First-principles data

tetragonal PdYSi (space group No. 129) by r2SCAN => volume 20 Å^3/atom
LaRhIrSnGe (space group P4/nmm) by r2SCAN => volume 20 Å^3/atom
InTe (space group Pm-3m) by r2SCAN => volume 29 Å^3/atom; vs measured: InTe (Fm-3m): volume = 29.22 Å³/atom (diffraction)
hexagonal PdNiRb$_{2}$F$_{6}$ (space group No. 194) by r2SCAN+U => volume 15 Å^3/atom
orthorhombic tin(II) chloride fluoride (SnClF) (space group No. 62) by r2SCAN+rVV10 => volume 22 Å^3/atom; vs measured: volume = 22.59 Å³/atom (diffraction)
orthorhombic CrMnCs$_{2}$O$_{4}$ (space group No. 36) by r2SCAN+rVV10 => volume 19 Å^3/atom
Ba2AuSb (space group Fm-3m) by r2SCAN => volume 35 Å^3/atom
rhombohedral Ra$_{2}$SbBr (space group No. 166) by HSEsol => volume 45 Å^3/atom